Calculated properties

Formula, Space group, System, Functional, Remark, Result, experiment
LaZr4Se8, #166, "point defect S_Se (3-fold site), 1 in every 16 substituted", GGA-PBEsol, -, substitution energy -0.38 eV, -
CsRbBr2F2, I4mm, "(100) surface, 6.2 Å film", HSEsol+SOC, -, calculated band gap 2.33 eV, -
CdInGaO4, #8, "point defect V_O[0] (next to 1 Cd, 1 Ga and 2 In), 28 atoms per supercell, pure elements as reference", LDA, doubtful: it includes the strain energy of another functional's geometry, defect formation energy 3.57 eV, -
Co2CuSn4, #166, "(10-11) surface, slab thickness = 3.5 Å", vdW-DF-C09, doubtful, density of states within about 0.2 eV of the Fermi level 0.839 states/eV per atom, -
CoNi, #187, "(11-20) surface, slab thickness = 4.9 Å", MEAM (force field), -, surface energy 1.99 J/m2, -
AsS2, C2, "sheet, 1 layer", HSE06+D3, -, electron affinity 3.08 eV, -
Mg5In2Ga, C2/m, "neutral Mg interstitial, 32-atom cell, from the pure elements", HSE, doubtful: it includes the strain energy of another functional's geometry, defect formation energy 1.07 eV, -
rutile molybdenum dioxide, #136, "(101) surface, slab thickness = 5.2 Å", GGA-PBEsol, -, density of states within about 0.2 eV of the Fermi level 0.421 states/eV per atom; largest spin moment on one atom 0.000 μB, -
RhSb3Se6S2, #12, -, r2SCAN+D3(BJ), -, mean distance from S to its 3 nearest neighbours 2.542 Å; mean distance from Se to its 3 nearest neighbours 2.681 Å, -
double perovskite Ba2YSbO6, #225, -, HSE, -, calculated widest gap near the Fermi level 5.833 eV; calculated gap between filled and empty levels 5.833 eV, -
Hf2NbC3, #139, -, GGA-PBEsol, -, volume 11.8 Å³/atom, -
Ta7Ru6B8, #175, -, LDA, -, density of states within about 0.4 eV of the Fermi level 0.388 states/eV per atom, -
ordered Li2RhAl0.75Ga0.25, #215, -, r²SCAN, -, calculated band gap 0.00 eV, -
Sc4ZrTi6Mn5P8, Cmm2, -, r²SCAN, doubtful, net moment 0.42 μB/atom, -
Lu4SeS3, Pm-3m, -, r²SCAN, -, density 9.093 g/cm³; mean distance to the nearest neighbour 2.713 Å; lattice constant a 5.426 Å; mean distance from S to its 6 nearest neighbours 2.713 Å; mean distance from Se to its 6 nearest neighbours 2.713 Å, -
ordered Sn0.1875Ge0.6875Si0.125, #156, "point defect V_Sn[0] (site 2 of 3), supercell size: 48 atoms", MS-PBEl, "doubtful: the moment doesn't fit the electron count, so bands are partly filled on this k-mesh", calculated gap between filled and empty levels 0.000 eV, -
Mn2Ga2Sn, #164, -, r²SCAN, -, net moment 1.22 μB/atom, -
strontium zinc oxide, #63, -, MS1, -, calculated band gap 2.41 eV, "SrZnO2 (Pnma): band gap = 3.95 eV (nanostructure, optical absorption edge)"
CaP2O4H4, C2/c, "N substituting for O (2-fold site), 1 in 16", DD-RSH-CAM, doubtful, calculated widest gap near the Fermi level 5.977 eV, -
HfCr6P4, #187, "point defect As_P (6-fold site), 1 in every 12 substituted", PBEsol+DMFT, -, largest lasting moment of a d shell in the paramagnet 1.364 μB; largest instantaneous moment of a d shell 2.375 μB, -
Ti2Se, C2/m, "(001) surface, 9.1 Å film", r²SCAN, -, work function 3.43 eV, -
scheelite-type potassium pertechnetate, #88, -, HSE, -, calculated band gap 4.77 eV, -
LiH3S2, #12, -, HSE06+D3, -, volume 16.5 Å³/atom, -
Ag3Zn4Al4, #2, "(100) surface, slab thickness = 9.4 Å", HSEsol, -, calculated band gap 0.00 eV, -